vdW-DF2 run on D024 HfPd3 (space group No. 194) finished: formation energy from the elements = -0.79 eV/atom; vs lab value: formation enthalpy -354 kJ/mol (powder, direct synthesis calorimetry)